How well do first-principles methods describe C14H12CdN8S2 (P-1)?

Volume
- calculated, r2SCAN+rVV10: 11.35 Å³/atom
- measured: 12.01 Å³/atom (296 K, diffraction)